{"compound": "GaAlNa₂Se₄", "space_group": "I-42m", "method": "GGA-PBEsol", "bulk modulus B [GPa]": 32}
{"compound": "TiGeO₄", "space_group": "I-4m2", "method": "GGA-PBEsol", "remark": "without LO-TO splitting", "highest Γ-point phonon frequency [cm⁻¹]": 743}
{"compound": "NaBC", "space_group": "P63/mmc", "method": "GGA-PBEsol", "mean atomic volume [Å3/atom]": 9.4}
{"compound": "columbite-type tin(IV) oxide", "system": "(001)-plane biaxial strain: +2.4%", "method": "BLYP", "calculated minimum direct energy gap [eV]": 0.419, "expt.": "SnO2 (Pbcn): band gap = 3.74 eV (film, optical transmission)"}